| formula | space group | case | theory | result | lab value |
|---|---|---|---|---|---|
| CuYSi₂ | C2/m, no. 12 | (311) surface plane | r2SCAN | WF 3.95 eV | - |
| Ni₂SmGe₂ | I4/mmm, no. 139 | - | r2SCAN | theoretical density 8.41 g cm⁻³; energy above the convex hull of competing phases -46 meV per atom; N(EF) 0.63 per eV per atom | - |
| PdTe₅ | P2/m, no. 10 | (001) surface plane | r²SCAN+rVV10 | WF 4.58 eV | - |
| LuMn6Ge6 | P6/mmm | - | r2SCAN | V/N 14.3 A^3/atom | volume = 14.69 Å³/atom (diffraction) |
| NiCo₂Ge₂ | Pmma, no. 51 | (011) surface plane | r2SCAN | WF 4.79 eV | - |
| Tb₄Se₅ | I4/m, no. 87 | - | r2SCAN | compression modulus 67 GPa | - |
| Sn₂Tl₂S₅ | C2/c, no. 15 | - | r²SCAN+rVV10 | heat of formation -0.51 eV/atom | - |
| BaZrTe3 | Pnma | (110) surface | r2SCAN | surface energy 0.39 J m⁻² | - |